{"compound": "monoclinic InGaAlAs₃", "space_group": "Cm, monoclinic", "method": "SevenNet-0 (machine-learned potential)", "B0 [GPa]": 53}
{"compound": "hcp elemental ruthenium", "space_group": "P6₃/mmc, hexagonal", "measured": "bulk modulus = 320.8 GPa (300 K)", "method": "DFT-PBE", "B0 [GPa]": 315}
{"compound": "tetragonal Fe₂Co₂Ni₃", "space_group": "I4mm, tetragonal", "method": "PET-OMat-S (machine-learned potential)", "B0 [GPa]": 157}
{"compound": "monoclinic W₁₂Pt₂AgAl", "space_group": "P2/m, monoclinic", "method": "EAM (force field)", "B0 [GPa]": 293}
{"compound": "TaMo3C4", "space_group": "Pm-3m", "method": "AM05", "B0 [GPa]": 360}
{"compound": "tetragonal Mg₂HgSeTe₂", "space_group": "I4̄m2, tetragonal", "method": "MACE-MPA-0 (machine-learned potential)", "B0 [GPa]": 36}
{"compound": "zinc-blende BeS", "space_group": "F-43m", "measured": "bulk modulus = 105 GPa", "method": "r2SCAN+D4", "B0 [GPa]": 100}
{"compound": "trigonal In₃GaN₃As", "space_group": "P3m1, trigonal", "method": "DFT-r2SCAN", "remark": "doubtful: the cell is unstable against strain in DFT", "B0 [GPa]": 109}
{"compound": "α-elemental iron", "measured": "bulk modulus = 169.8 GPa (293 K, soft)", "method": "BLYP", "B0 [GPa]": 161}
{"compound": "tetragonal FeGa₂", "space_group": "P4/mmm, tetragonal", "method": "MACE-MPA-0 (machine-learned potential)", "B0 [GPa]": 91}
{"compound": "anatase hafnium(IV) oxide", "measured": "HfO2 (PbCl2 type, Pnma): bulk modulus = 340 GPa", "method": "vdW-DF-C09", "B0 [GPa]": 191}
{"compound": "tetragonal Ag₂TiMoO₆", "space_group": "P4/mmm, tetragonal", "method": "CHGNet 0.3.0 (machine-learned potential)", "B0 [GPa]": 165}
{"compound": "orthorhombic PdNiSi₂", "space_group": "Pmm2, orthorhombic", "method": "PET-OMat-S (machine-learned potential)", "remark": "doubtful", "B0 [GPa]": 160}
{"compound": "monoclinic Zn₆SeTe₅", "space_group": "Cm, monoclinic", "method": "DFT-PBEsol", "B0 [GPa]": 53}
{"compound": "BaWP2O8", "space_group": "C2/m", "method": "MACE-MPA-0 (machine-learned potential)", "B0 [GPa]": 55}
{"compound": "wurtzite gallium mononitride", "measured": "bulk modulus = 188 GPa (hexagonal)", "method": "AM05", "B0 [GPa]": 186}
{"compound": "rhombohedral ordered Cd₀.₈Hg₀.₂Te", "space_group": "R3m, rhombohedral", "method": "Stillinger-Weber (force field)", "B0 [GPa]": 43}
{"compound": "Ga2AlSbAs2", "space_group": "Imm2", "method": "PET-OMat-S (machine-learned potential)", "B0 [GPa]": 55}
{"compound": "SnSi3O8", "space_group": "C2", "method": "SevenNet-l3i5+D3(BJ) (machine-learned potential)", "B0 [GPa]": 17}
{"compound": "monoclinic Bi₄SSe₃I₄", "space_group": "Pm, monoclinic", "method": "PET-MAD-S 1.6+D3(BJ) (machine-learned potential)", "B0 [GPa]": 19}
{"compound": "rhombohedral Bi₃Sb₅", "space_group": "R3m, rhombohedral", "method": "PET-OMat-S+D3(BJ) (machine-learned potential)", "B0 [GPa]": 38}
{"compound": "tetragonal ordered Na₀.₅Li₀.₅ScSe₂", "space_group": "P4/mmm, tetragonal", "method": "PET-OMAD-S (machine-learned potential)", "B0 [GPa]": 61}
{"compound": "B1 silver monobromide", "measured": "bulk modulus = 40.6 GPa", "method": "PET-OMat-S (machine-learned potential)", "B0 [GPa]": 39}
{"compound": "CuAu-ordered InGaP2", "space_group": "P-4m2", "method": "PET-OMat-S (machine-learned potential)", "B0 [GPa]": 67}